First-principles data

[PBE] TiWSi2 [Pmc2_1, #26], uniaxially strained by -1% along [001]: mean density of states in a window of roughly ±0.2 eV centred on EF = 0.686 states/eV per atom
[PBEsol] SiGe3 [P-6m2, #187], uniaxially strained by +1% along [1-100]: average strain perpendicular to the loading direction = -0.195 %
[PBE] CoMnB2 [Pmn2_1, #31]: mean density of states in a window of roughly ±0.2 eV centred on EF = 0.462 states/eV per atom, near-EF spin polarization = -48.88 %, largest single-site spin moment (m_max) = 2.131 μ_B
[revPBE] VTiO4 [P-42_1m, #113]: mean density of states in a window of roughly ±0.4 eV centred on EF = 0.373 states/eV per atom, near-EF spin polarization = 92.53 %, largest single-site spin moment (m_max) = 0.925 μ_B
[r2SCAN+rVV10] TaSi3C3Sn [P3m1] (remark: doubtful: it includes the strain energy of another functional's geometry): E_form = 0.37 eV atom⁻¹
[AM05] W3MoO12 [P4]: theoretical smallest direct gap = 0.577 eV
[r²SCAN] SnPbF2Cl2 [P4mm, #99]: volume = 20.0 A^3/atom
[PBEsol] Co5NbTa2Ti2 [P4/mmm, #123], +3% (110) biaxial strain, out-of-plane dimension fixed: mean density of states in a window of roughly ±0.2 eV centred on EF = 1.203 states/eV per atom, ⟨σ∥⟩ (tension positive) = 12.24 GPa
[r²SCAN] NiAs-type SnAu: E_form = -0.15 eV atom⁻¹ [expt.: formation enthalpy = -30.8 kJ/mol (solution calorimetry)]
[PBE] pyrochlore lanthanum hafnate [Fd-3m, #227]: theoretical smallest direct gap = 4.326 eV
[PBE] NiFe2 [P-3m1, #164], +2% isotropic strain within the (0001) plane: theoretical energy gap = 0.00 eV
[PET-MAD-S 1.6 (machine-learned potential)] Al2Ni [Immm, #71], shear strain of +2.4% between the [010] and [001] directions (remark: doubtful: it relaxed to a cell whose proportions differ from the given one's by over 8%): elastic strain energy = 2.016 meV atom⁻¹, shearing stress = 2.034 GPa
[MACE-MPA-0 (machine-learned potential)] lonsdaleite silicon, -1.5% isotropic strain within the (0001) plane: lowest zone-centre optic mode frequency (negative when imaginary) = 132.8 cm⁻¹
[PET-OMat-S (machine-learned potential)] Sb2AlP3 [P-3m1, #164]: E_form = 0.01 eV atom⁻¹
[PBE] Cr3Hf3CN5 [P3m1, #156]: magnetic moment = 0.60 μB/atom
[GFN1-xTB (tight binding)] 2H-silicon carbide [P6_3mc, #186], -1.5% isotropic strain within the (0001) plane: elastic strain energy = 8.014 meV atom⁻¹, ⟨σ∥⟩ (tension positive) = -7.725 GPa